First-principles data

According to r²SCAN, Chevrel-phase Mo3Te4 (at a temperature of 600 K) (remark: metallic, and in good metals electrons carry most of the heat; the lattice part leaves out scattering by electrons, so may be too high) has a phonon thermal conductivity (κ_ph) of 2.3 W m-1 K-1, a k_L (no isotope scattering) of 2.4 W m-1 K-1, a lattice thermal conductivity including grain-boundary scattering (100 nm grains) of 1.4 W m-1 K-1, a thermal diffusivity due to phonons of 1.5 mm²/s, a volumetric specific heat at constant volume of 1.55 MJ/(m³ K) and a heat-capacity-weighted anharmonic linewidth-to-frequency ratio in percent of 2.9.

According to r²SCAN, Y2RuO6 [P21/c] (at a temperature of 300 K) has a lattice contribution to the thermal conductivity parallel to a of 3.4 W m-1 K-1, a b-axis lattice thermal conductivity of 4.0 W m-1 K-1 and a lattice thermal conductivity along the c axis of 2.8 W m-1 K-1.

At the r²SCAN level, calcite LuBO3 (at a temperature of 600 K) shows a phonon thermal conductivity (κ_ph) of 4.4 W m-1 K-1, a k_L (no isotope scattering) of 4.5 W m-1 K-1, a lattice thermal conductivity including grain-boundary scattering (100 nm grains) of 3.2 W m-1 K-1, a thermal diffusivity due to phonons of 1.4 mm²/s, a volumetric specific heat at constant volume of 3.14 MJ/(m³ K) and a heat-capacity-weighted anharmonic linewidth-to-frequency ratio in percent of 3.5.

At the r2SCAN+rVV10 level, AsP3 [Cm] (at a temperature of 300 K) shows a phonon thermal conductivity (κ_ph) of 25 W m-1 K-1, a k_L (no isotope scattering) of 25 W m-1 K-1, a lattice thermal conductivity including grain-boundary scattering (100 nm grains) of 14 W m-1 K-1, a thermal diffusivity due to phonons of 16 mm²/s, a volumetric specific heat at constant volume of 1.58 MJ/(m³ K) and a heat-capacity-weighted anharmonic linewidth-to-frequency ratio in percent of 0.46.

At the r2SCAN+rVV10 level, antifluorite K2S (at a temperature of 300 K) shows a phonon thermal conductivity (κ_ph) of 4.9 W m-1 K-1, a k_L (no isotope scattering) of 4.9 W m-1 K-1, a lattice thermal conductivity including grain-boundary scattering (100 nm grains) of 3.2 W m-1 K-1, a thermal diffusivity due to phonons of 4.0 mm²/s, a volumetric specific heat at constant volume of 1.20 MJ/(m³ K) and a heat-capacity-weighted anharmonic linewidth-to-frequency ratio in percent of 4.0.

At the r2SCAN+U level, ordered inverse spinel Mg2MnO4 (at a temperature of 300 K) shows a phonon thermal conductivity (κ_ph) of 26 W m-1 K-1, a k_L (no isotope scattering) of 26 W m-1 K-1, a lattice thermal conductivity including grain-boundary scattering (100 nm grains) of 12 W m-1 K-1, a thermal diffusivity due to phonons of 9.0 mm²/s, a volumetric specific heat at constant volume of 2.86 MJ/(m³ K) and a heat-capacity-weighted anharmonic linewidth-to-frequency ratio in percent of 0.63.

According to r2SCAN+U, delafossite CuCrO2 (at a temperature of 300 K) has a lattice contribution to the thermal conductivity parallel to a of 59 W m-1 K-1, a b-axis lattice thermal conductivity of 59 W m-1 K-1 and a lattice thermal conductivity along the c axis of 81 W m-1 K-1. Measurements on it find a thermal conductivity of 5.5 W/(m K) (polycrystal, 300 K).

At the r²SCAN level, YSnF7 [P21/c] (at a temperature of 300 K) shows a lattice contribution to the thermal conductivity parallel to a of 2.4 W m-1 K-1, a b-axis lattice thermal conductivity of 2.3 W m-1 K-1 and a lattice thermal conductivity along the c axis of 2.5 W m-1 K-1.

According to r²SCAN, ZnAl2GeN4 [I-42m] (at a temperature of 600 K) has a lattice contribution to the thermal conductivity parallel to a of 34 W m-1 K-1, a b-axis lattice thermal conductivity of 34 W m-1 K-1 and a lattice thermal conductivity along the c axis of 30 W m-1 K-1.

At the r2SCAN+rVV10 level, BaSr3Bi2O [I4mm] (at a temperature of 600 K) shows a lattice contribution to the thermal conductivity parallel to a of 1.6 W m-1 K-1, a b-axis lattice thermal conductivity of 1.6 W m-1 K-1 and a lattice thermal conductivity along the c axis of 0.60 W m-1 K-1.

According to r²SCAN, pseudobrookite-type Sc2TiO5 (at a temperature of 600 K) has a phonon thermal conductivity (κ_ph) of 4.6 W m-1 K-1, a k_L (no isotope scattering) of 4.6 W m-1 K-1, a lattice thermal conductivity including grain-boundary scattering (100 nm grains) of 3.7 W m-1 K-1, a thermal diffusivity due to phonons of 1.5 mm²/s, a volumetric specific heat at constant volume of 3.05 MJ/(m³ K) and a heat-capacity-weighted anharmonic linewidth-to-frequency ratio in percent of 5.8.

According to r2SCAN+U, SrNi2F8 [C2] (at a temperature of 600 K) has a phonon thermal conductivity (κ_ph) of 1.3 W m-1 K-1, a k_L (no isotope scattering) of 1.3 W m-1 K-1, a lattice thermal conductivity including grain-boundary scattering (100 nm grains) of 1.2 W m-1 K-1, a thermal diffusivity due to phonons of 0.42 mm²/s, a volumetric specific heat at constant volume of 3.07 MJ/(m³ K) and a heat-capacity-weighted anharmonic linewidth-to-frequency ratio in percent of 7.5.

At the r2SCAN+U level, Ba2LaFeO6 [Fm-3m] (at 300 K) shows a phonon thermal conductivity (κ_ph) of 3.5 W m-1 K-1, a k_L (no isotope scattering) of 3.6 W m-1 K-1, a lattice thermal conductivity including grain-boundary scattering (100 nm grains) of 3.0 W m-1 K-1, a thermal diffusivity due to phonons of 1.5 mm²/s, a volumetric specific heat at constant volume of 2.34 MJ/(m³ K) and a heat-capacity-weighted anharmonic linewidth-to-frequency ratio in percent of 2.5.

At the r2SCAN+rVV10 level, Li2HgGeSe4 [I-42m] (at a temperature of 300 K) shows a lattice contribution to the thermal conductivity parallel to a of 1.9 W m-1 K-1, a b-axis lattice thermal conductivity of 1.9 W m-1 K-1 and a lattice thermal conductivity along the c axis of 1.3 W m-1 K-1.

According to r²SCAN, GeSi2As4 [I-42m] (at a temperature of 300 K) has a phonon thermal conductivity (κ_ph) of 15 W m-1 K-1, a k_L (no isotope scattering) of 15 W m-1 K-1, a lattice thermal conductivity including grain-boundary scattering (100 nm grains) of 7.7 W m-1 K-1, a thermal diffusivity due to phonons of 9.0 mm²/s, a volumetric specific heat at constant volume of 1.67 MJ/(m³ K) and a heat-capacity-weighted anharmonic linewidth-to-frequency ratio in percent of 0.48.

At the r²SCAN level, BiAlRhO6 [P-31c] (at 300 K) shows a lattice contribution to the thermal conductivity parallel to a of 13 W m-1 K-1, a b-axis lattice thermal conductivity of 13 W m-1 K-1 and a lattice thermal conductivity along the c axis of 11 W m-1 K-1.